HfW2Se4Te2 in P3m1
functional: r2SCAN
N(E) within ~0.2 eV of EF: 0.354 states/eV per atom

Sc2RhCoGa4 in Amm2
functional: AM05
N(E) within ~0.2 eV of EF: 0.712 states/eV per atom

Ni4V2Ge5 in Ibam, +1% uniaxial deformation along [100]
functional: PET-MAD-S 1.6 (machine-learned potential)
total energy per atom referenced to zero strain: 0.656 meV/atom
applied uniaxial stress (σ > 0 for tension): 1.577 GPa

ThS2 in P4/nmm
functional: PET-OMat-S (machine-learned potential)
volume: 22.9 Å³ per atom
experiment: ThS2 (Pnma): volume 22.29 Å³/atom (diffraction)